{"compound": "BaAl2O4", "space_group": "#88", "observed": "BaAl2O4 (P63): formation enthalpy = -2324 kJ/mol (298 K, Kubaschewski's thermochemical tables)", "method": "HSE06 hybrid DFT", "ΔE_f [eV per atom]": -2.69}
{"compound": "In2TlAl2Sb5", "space_group": "Imm2", "system": "at 3 GPa", "method": "r2SCAN meta-GGA", "longest Sb–X distance (X = first-shell neighbor) [Å]": 2.820, "volumetric strain [%]": -5.532}
{"compound": "CsBiIn2Br6", "space_group": "#146", "method": "r2SCAN meta-GGA", "frequency of the lowest Γ-point optical mode (negative values denote imaginary frequencies) [cm^-1]": 22.38}
{"compound": "Cr3MnAl2", "space_group": "#99", "system": "at the lattice parameters of Cr3MnGa2", "method": "r2SCAN meta-GGA", "DOS within ~0.2 eV of E_F [states/eV per atom]": 0.653}
{"compound": "GeNi3Si2", "space_group": "#99", "method": "MACE-MPA-0 (machine-learned potential)", "average volume per atom [Å^3/atom]": 12.9}
{"compound": "MgScHf", "space_group": "#129", "method": "GGA-PBEsol", "average volume per atom [Å^3/atom]": 22.2}
{"compound": "BaCdS2", "space_group": "R-3m", "method": "HSE06 hybrid DFT", "calculated band gap [eV]": 3.18}
{"compound": "Zr2Ti2GeSi", "space_group": "P4mm", "method": "GGA-PBEsol", "average volume per atom [Å^3/atom]": 17.4}
{"compound": "ZrMo2N3", "space_group": "#187", "system": "at the lattice parameters of ZrNb2N3", "method": "GGA-PBEsol", "DOS within ~0.4 eV of E_F [states/eV per atom]": 0.560}
{"compound": "ZrTi3Pb2O4", "space_group": "#38", "method": "r2SCAN meta-GGA", "average distance between Ti and its 4 nearest neighbours [Å]": 2.040}
{"compound": "PtMn", "space_group": "#221", "system": "at the lattice parameters of NiMn", "observed": "unstrained PtMn (P4/mmm): band gap = 0 eV (metallic, no gap)", "method": "rSCAN", "calculated band gap [eV]": 0.00}
{"compound": "RbN3", "space_group": "#123", "observed": "RbN3 (I4/mcm): density = 2.79 g/cm³", "method": "HSE06 hybrid DFT", "ρ [g/cm3]": 2.619, "mean nearest-neighbour distance [Å]": 1.666, "cell parameter a [Å]": 3.806, "c [Å]": 5.579, "average nearest-neighbor distance at the 8-coordinate Rb site [Å]": 3.139}
{"compound": "Co3SiAl2", "space_group": "#123", "method": "HSE12", "remark": "doubtful", "incompressibility [GPa]": 147}
{"compound": "ZrTeS4", "space_group": "#10", "system": "[100], [010] shear strain component = +1.8%", "method": "rVV10", "calculated band gap [eV]": 1.03}
{"compound": "ScAlSe2O6F2", "space_group": "#6", "method": "r2SCAN meta-GGA", "ΔE_f [eV per atom]": -2.22}
{"compound": "PdAl2", "space_group": "#225", "system": "[110], [001] shear strain component = +4.5%", "method": "HSE12", "calculated band gap [eV]": 0.00}